DFT results

| Formula | Symmetry | System | Method | Result | observed |
|---|---|---|---|---|---|
| Sb6SeTe8 | Cm | - | PET-OMat-S+D3(BJ) (machine-learned potential) | bulk modulus 28 GPa | - |
| hcp Ag | P63/mmc | - | EAM (force field) | volume 17.2 A^3/atom | volume = 17.81 Å³/atom (diffraction) |
| trigonal TiVHfO6 | P3m1 | at 10 GPa | LDA | volume 9.0 A^3/atom | - |
| monoclinic Ti2WNbO8 | P2/m | +2% biaxial strain in the (010) plane | PBE | volume 11.5 A^3/atom | - |